First-principles data

Task: estimate the r²SCAN result for FeGaZn (Pmmm) (remark: doubtful).
Answer: volume 15.8 A^3/atom

Task: estimate the optB88-vdW result for Ni2Se (Cmcm) (-2% uniaxial deformation along [001]).
Answer: DOS near EF (about ±0.2 eV) 1.087 states/eV per atom

Q: What does HSE06+D3 give for C7H6FN3O4S2 (P1) (remark: doubtful)?
A: The effective mass of electrons is 5.93 mₑ.

Task: estimate the sX-LDA result for Fr2NaLiSe2 (P-4m2) (-3% uniaxial strain along [100]).
Answer: strong-absorption edge at α = 10 × 10⁴ cm⁻¹ 3.422 eV, reflectance R at λ = 589 nm 15.65 %, real refractive index (589 nm) 2.309, optical constant k at λ = 589 nm 0.001, real refractive index (193 nm) 1.531 and optical constant k at λ = 193 nm 1.302

Task: estimate the r²SCAN result for Cs2AuAs (Cmcm).
Answer: transverse sound velocity vt of the polycrystalline aggregate 0.982 km/s and θD from elastic constants 98.60 K

Q: What does r²SCAN give for CaHLi2P (Cmcm)?
A: The enthalpy of formation is -0.85 eV/atom.

Q: What does r²SCAN give for Ag3Cu4Ni (P2/m)?
A: The DOS near EF (about ±0.2 eV) is 0.384 states/eV per atom.

Task: estimate the LDA result for AlCo2Fe2GaTi2 (P-4m2).
Answer: DOS near EF (about ±0.2 eV) 0.169 states/eV per atom

Q: What does MN12-SX give for Be3Hg3SeTe5 (P3m1)?
A: The calculated smallest direct gap is 0.401 eV.

Task: estimate the OFR2 result for Hf6NO (P-3) (remark: doubtful: it includes the strain energy of another functional's geometry).
Answer: enthalpy of formation -1.26 eV/atom

Q: What does GGA-PBEsol give for calcium titanate-type magnesium aluminate (biaxially strained by +2.4% in the (001) plane)?
A: The calculated band gap is 4.56 eV.

Task: estimate the HISS result for Sn3STe2 (C2/m) (on the lattice of Ge3STe2).
Answer: calculated band gap 0.00 eV

Task: estimate the r²SCAN result for Ru2Ta (P6_422) (pressurized to 6 GPa).
Answer: ΔV/V0 -2.109 %

Task: estimate the GGA-PBEsol result for AgMgScSe3 (Cm) (remark: doubtful).
Answer: effective mass of electrons 0.32 mₑ

Task: estimate the MACE-MPA-0 (machine-learned potential) result for LiSnNO (Pmmn).
Answer: enthalpy of formation -1.01 eV/atom

Task: estimate the SevenNet-l3i5 (machine-learned potential) result for Ca2GaNi3 (R-3m).
Answer: bulk modulus 87 GPa

Task: estimate the GGA-PBEsol result for Al7Ir2Ni3Pt2 (P4/mmm).
Answer: lowest zone-center optical phonon frequency (negative if imaginary) 44.07 cm^-1

Task: estimate the SevenNet-0 (machine-learned potential) result for Cd5Zn2Se2Te5 (R3m) (remark: without LO-TO splitting).
Answer: highest phonon wavenumber at q = 0 (without LO–TO splitting) 176 cm^-1

Task: estimate the MACE-MPA-0 (machine-learned potential) result for O6SY2 (I-42m).
Answer: polycrystalline shear modulus in the Voigt-Reuss-Hill approximation 35.17 GPa, aggregate Young's modulus Y (VRH) 96.49 GPa, elastic constant C11 185.9 GPa, elastic constant C12 97.83 GPa, elastic constant C13 87.94 GPa and elastic constant C33 209.9 GPa

Task: estimate the PBE0 result for GeMg2O6Sn (C2/m).
Answer: calculated band gap 4.98 eV

Measurements on unstrained Mn2AlB2 (Cmmm) find an ordered moment of 0.71 μB (for Mn, at 1.6 K, by neutron diffraction).
Q: What does rVV10 give for manganese aluminum boride MAB phase (+2% uniaxial deformation along [001])?
A: The DOS near EF (about ±0.2 eV) is 0.539 states/eV per atom, the spin polarization P close to the Fermi level is 44.90 % and the maximum atom-resolved spin moment is 0.443 Bohr magnetons.

Task: estimate the GGA-PBEsol result for CaPb2Te3 (P-3m1).
Answer: bulk modulus 44 GPa

Q: What does GGA-PBEsol give for CrAlF6 (P4/mmm) (P4/mmm order with 33% unlike pairs)?
A: The volume is 12.8 A^3/atom.

Task: estimate the MVS result for C2H12B2N2 (P2_1/c).
Answer: calculated band gap 6.97 eV

Q: What does HSE give for MoPt3Si5 (P3m1) (remark: doubtful: it includes the strain energy of another functional's geometry)?
A: The enthalpy of formation is -0.37 eV/atom.

Measurements on unstrained O4TeV (P21/c) find a volume of 13.41 Å³/atom (diffraction).
Task: estimate the GGA-PBEsol result for alpha-O4TeV (biaxially strained by +0.5% in the (100) plane).
Answer: volume 12.3 A^3/atom

Task: estimate the TPSSh result for Au3Bi2KRb2 (R-3m) (+3% [0001]/[11-20] shear strain).
Answer: calculated band gap 1.45 eV

Q: What does mBEEF give for B19 PtV (Pmma) (pressurized to 5 GPa)?
A: The calculated band gap is 0.00 eV.

Q: What does optB88-vdW give for Se3Ti2 (R-3m) (uniaxial [11-20] strain of +2%, laterally clamped)?
A: The DOS near EF (about ±0.2 eV) is 1.036 states/eV per atom, the total energy per atom referenced to zero strain is 2.411 meV per atom and the uniaxial stress σ (positive in tension) is 2.062 GPa.

Q: What does GGA-PBEsol give for Pb2S2SeZn (Cmc2_1)?
A: The effective mass of electrons is 0.37 mₑ.

In the lab, unstrained NbTe2 (C2/m) shows a volume of 26.20 Å³/atom (diffraction).
Task: estimate the r2SCAN+D3(BJ) result for 1T-niobium ditelluride (-2.4% uniaxial deformation along [11-20]).
Answer: volume 26.6 A^3/atom

Task: estimate the revPBE0 result for BiInF6 (P-3).
Answer: calculated band gap 5.28 eV